DFT results

compound & space group & system & measured & theory & remark & result \\
\hline
CsKCd2OSe2 & Cm & - & - & r2SCAN+D3(BJ) & - & volume 27.0 Å^3/atom \\
InAl5As6 & C222 & - & - & r2SCAN & - & enthalpy of formation -0.59 eV per atom \\
MgCdZn2S4 & P-42m & (001) plane strained biaxially by +2%, remaining dimensions unchanged & - & HSE06 & - & frequency of the lowest Γ-point optical mode (negative values denote imaginary frequencies) 75.62 cm^-1 \\
YScAu4 & C2/m & - & - & PBEsol & - & Debye temperature from elastic constants 240.3 K \\
KIO3 & R3c & - & KIO3 (triclinic, P1): refractive index 1.7 (single crystal, at 500 nm, least principal value) & r2SCAN & - & average electronic part of the relative permittivity 3.291; n∞ (orientational average) 1.814; birefringence n∥ − n⊥ relative to the optic axis -0.138 \\
Sc3InY2N6 & Pmmm & - & - & r2SCAN & - & calculated min. direct gap 0.895 eV \\
AgInTe2 & I-42d & at 1.5 GPa & - & PET-MAD-S 1.6 (machine-learned potential) & - & frequency of the lowest Γ-point optical mode (negative values denote imaginary frequencies) 16.78 cm^-1 \\
SrMn2Sb2 & P-3m1 & (0001) plane strained biaxially by +2%, remaining dimensions unchanged & - & HSE06 & not the ground state; doubtful: it relaxed to a cell whose proportions differ from the given one's by over 8% & largest single-site spin moment (m_max) 4.721 μB; strain energy 7.971 meV per atom; mean in-plane stress σ∥ (positive = tensile) 2.058 GPa \\
YNbO4 & Cmc2_1 & - & YNbO4 (C2/c): volume 12.22 Å³/atom (diffraction) & PBEsol & - & volume 13.0 Å^3/atom \\
TiPt4Al3 & P4/mmm & with the lattice vectors of TiRh4Al3 & - & r2SCAN & - & average DOS within approximately ±0.2 eV of the Fermi level 0.492 states/eV per atom \\
LaSH & P-6m2 & - & - & HSE06 & - & calculated electronic band gap 2.86 eV \\
ilmenite LiNbO3 & - & - & LiNbO3 (R3c): static permittivity 28 (single crystal, 298 K, component along modulating field) & r2SCAN+D3(BJ)-ATM & - & static dielectric constant 20.8 \\
Ba4Hg2BiAsSb2 & Pm & - & - & HSE03 & - & electron band mass 0.31 m_0 \\
B2SiGe3P2 & C2 & - & - & HSE06 & - & calculated electronic band gap 1.01 eV \\
MgZn4O5 & C2/m & - & Zn0.8Mg0.2O (alloy, Fm-3m): smallest direct gap 4.73 eV (film, abstract says band gap) & PBEsol+D3(BJ) & - & calculated min. direct gap 1.643 eV \\
TiPdNiAu & I-4m2 & - & - & HSE06 & - & volume 14.3 Å^3/atom \\